First-principles data

| Crystal | Symmetry | System | Functional | Remark | Result | experimental value |
|---|---|---|---|---|---|---|
| ordered Hf0.75Zr0.25Se2 | C2/m, monoclinic | - | DFT-HSE06 | - | theoretical VBM–CBM gap 0.65 eV | - |
| ordered Si0.5Ge0.5 | P-6m2, hexagonal | - | DD-r2SCANH | - | theoretical VBM–CBM gap 0.99 eV | Si0.5Ge0.5 (alloy, amorphous): optical gap = 1.45 eV (film, hydrogenated a-Si,Ge:H, about 50 at.% Ge, glow discharge, Tauc plot) |
| RbNCO | R3m, rhombohedral | - | rSCAN | - | theoretical VBM–CBM gap 4.73 eV | - |
| NbHf2SiC4 | P3m1, trigonal | - | DFT-r2SCAN | - | ΔE_f -0.21 eV/atom | - |
| MgTiO3 | Cmc21, orthorhombic | - | DFT-r2SCAN | - | ρ_calc 3.873 g/cc; average nearest-neighbor distance ⟨d_NN⟩ 1.959 Å; unit-cell parameter a 2.946 Å; b-axis length 13.97 Å; unit-cell parameter c 5.006 Å; average nearest-neighbor distance at the 4-coordinate Mg site 2.052 Å | MgTiO3 (geikielite, R-3): density = 4.05 g/cm³ (natural mineral, specific gravity) |
| zinc blende HgTe | - | +1.5% biaxial strain in the (110) plane, other dimensions held | DFT-PBEsol | - | elastic strain energy 4.403 meV atom⁻¹; mean in-plane normal stress in the tension-positive convention 1.327 GPa | - |
| NaLiBe2Sb2 | P-3m1 | - | MACE-MPA-0 (machine-learned potential) | - | shear modulus (VRH average) 21.56 GPa; E_VRH 55.88 GPa; second-order elastic constant C11 101.9 GPa; second-order elastic constant C12 31.93 GPa; second-order elastic constant C13 27.36 GPa; second-order elastic constant C33 53.96 GPa | - |
| Ga3Al2P2Sb3 | R3m | -0.5% biaxial strain in the (0001) plane | PET-OMAD-S (machine-learned potential) | - | frequency of the lowest Γ-point optical mode (negative values denote imaginary frequencies) 33.89 cm-1 | - |
| RbIn2 | Imma, orthorhombic | - | DFT-HSE06 | - | frequency of the lowest Γ-point optical mode (negative values denote imaginary frequencies) 47.45 cm-1 | - |
| MgNiCuZn | F-43m, cubic | at 7.5 GPa | DFT-r2SCAN | - | frequency of the lowest Γ-point optical mode (negative values denote imaginary frequencies) 162.6 cm-1 | - |
| In2Al3N5 | R-3m | at 5 GPa | DFT-r2SCAN | - | ΔV/V_0 -2.025 % | - |
| monoclinic GaTe | C2/m, monoclinic | - | r2SCAN+D3(BJ) | - | mean atomic volume 30.5 A^3/atom | volume = 29.94 Å³/atom (diffraction) |
| CaHfGa | P4/nmm, tetragonal | - | DFT-HSE06 | - | frequency of the lowest Γ-point optical mode (negative values denote imaginary frequencies) 96.18 cm-1 | - |
| Cd2HgBe2S5 | R3m | - | GAM | - | mean atomic volume 22.0 A^3/atom | - |
| SrB2SiS6 | P1 | - | DFT-HSE06 | - | theoretical lowest direct band-gap energy E_dir 3.830 eV; harmonic average of the effective mass of holes over crystal directions 1.557 mₑ | - |
| Ba4Cd | I4/m, tetragonal | - | DFT-r2SCAN | without LO-TO splitting | highest-frequency Γ mode without LO–TO splitting 86 cm-1 | - |
| ZrSc2Fe3Pt6 | C2/m, monoclinic | - | DFT-r2SCAN | - | magnetization M 0.64 Bohr magnetons per atom | - |
| MgCd2Ir2Ag | I4mm | - | revTPSS | doubtful: it includes the strain energy of another functional's geometry | excess enthalpy over a mechanical mixture of P4/mmm Mg3Ir2Ag and P4/mmm Cd3Ir2Ag -4.588 meV atom⁻¹ | - |
| RbBiTe2 | R-3m, rhombohedral | - | B3LYP | - | theoretical VBM–CBM gap 2.04 eV | - |
| BaSrLaRuO6 | R3 | +3% uniaxial strain along [11-20] | SCAN0 | not the ground state | theoretical VBM–CBM gap 3.59 eV | - |
| SnGe3Te4 | Pm-3m | - | DFT-r2SCAN | - | ΔE_f -0.04 eV/atom | - |
| CdAuSn | F-43m | - | DFT-r2SCAN | - | ΔE_f -0.20 eV/atom | - |
| TiTaRu4Al2 | P4/mmm, tetragonal | - | PET-OMAD-S (machine-learned potential) | - | mean atomic volume 14.0 A^3/atom | - |
| ordered Pt3Te1.5Se0.5 | R3, rhombohedral | - | DFT-PBEsol | doubtful | density of electronic states g(E) within roughly 0.2 eV on either side of the Fermi level 0.317 states/eV per atom | - |